Calculated properties

1. Tm2YNi (Pnma): PBE formation energy -0.27 eV per atom
2. wurtzite HgTe: PBEsol formation energy -0.11 eV per atom [experiment: HgTe (F-43m): formation enthalpy -33.89 kJ/mol]
3. tetragonal Cu₂ScPd (P4/mmm): PBE (remark: doubtful: it includes the strain energy of another functional's geometry) formation energy -0.33 eV per atom
4. hexagonal PtSi (P6₃mc): PBE formation energy -0.40 eV per atom [experiment: PtSi (Pnma): formation enthalpy -120 kJ/mol (298.15 K)]
5. trigonal GeBi₂In₂Te₇ (P3̄m1): rVV10 formation energy -0.20 eV per atom
6. GeSb₂Se₂Te₂, isolated sheet: r²SCAN (remark: doubtful: it includes the strain energy of another functional's geometry) formation energy -0.14 eV per atom
7. Ti2Ta2Si3Ge (Pmm2): PBE (remark: doubtful: it includes the strain energy of another functional's geometry) formation energy -0.35 eV per atom
8. orthorhombic Mg₂Zn₂OF₆ (Pmmn): PBE+D3(BJ) (remark: doubtful: it includes the strain energy of another functional's geometry) formation energy -2.73 eV per atom
9. orthorhombic Pt₃Cu (Pmmm): r²SCAN (remark: doubtful: it includes the strain energy of another functional's geometry) formation energy -0.07 eV per atom
10. orthorhombic Pb₄CGe₃ (Amm2): MACE-MPA-0 (machine-learned potential) formation energy 0.59 eV per atom
11. B1 LaS: optB88-vdW formation energy -2.44 eV per atom [experiment: formation enthalpy -456 kJ/mol (298 K)]
12. trigonal NbTaC (P3m1): WC formation energy -0.61 eV per atom
13. tetragonal LaScNb₂O₈ (I4̄): PBE (remark: doubtful: it includes the strain energy of another functional's geometry) formation energy -3.03 eV per atom
14. tetragonal In₅GaP₆ (P4̄m2): PBEsol formation energy -0.23 eV per atom
15. tetragonal Eu₂Cu₆P₅ (I4/mmm): PBE+U formation energy -0.49 eV per atom
16. monoclinic Cs₂Y₂S₃O (Pm): PBE (remark: doubtful: it includes the strain energy of another functional's geometry) formation energy -2.02 eV per atom
17. monoclinic GaAlN₂ (Cm): PBEsol formation energy -1.07 eV per atom
18. tetragonal ZrTiCu₂ (P4mm): r²SCAN (remark: doubtful: it includes the strain energy of another functional's geometry) formation energy -0.09 eV per atom
19. rhombohedral Ca₃NiRhO₆ (R3̄c): PBE+U formation energy -2.38 eV per atom
20. orthorhombic CdMnO₂ (Pmmm): PBEsol (remark: doubtful: it includes the strain energy of another functional's geometry) formation energy -1.10 eV per atom
21. monoclinic MgInSe₂I (P2/m): r²SCAN (remark: doubtful: it includes the strain energy of another functional's geometry) formation energy -0.80 eV per atom
22. tetragonal Ba₂GaTaO₆ (P4/mmm): TPSS formation energy -2.78 eV per atom
23. rhombohedral PtCo₃SnS₂ (R3̄m): PBEsol formation energy -0.14 eV per atom
24. rhombohedral Li₂VNbO₆ (R3̄): r²SCAN formation energy -2.57 eV per atom
25. rhombohedral CoNiTi₂O₆ (R3): LAK (remark: doubtful: it includes the strain energy of another functional's geometry) formation energy -2.57 eV per atom
26. CsHfBr3 (P63/mmc): SevenNet-l3i5 (machine-learned potential) formation energy -1.43 eV per atom
27. rhombohedral Na₂NbBiO₆ (R3̄): PBE (remark: doubtful: it includes the strain energy of another functional's geometry) formation energy -1.79 eV per atom
28. orthorhombic CGeSi (Imma): RPBE formation energy 0.71 eV per atom
29. rhombohedral Au₄InSn (R3): PBEsol formation energy -0.10 eV per atom
30. rhombohedral ScAlO₃ (R3c): r²SCAN (remark: doubtful: it includes the strain energy of another functional's geometry) formation energy -3.58 eV per atom
31. tetragonal ThRu₂Ge₂ (I4/mmm): PBEsol formation energy -0.71 eV per atom
32. trigonal TiHf₂C₂N (P3m1): r²SCAN formation energy -1.43 eV per atom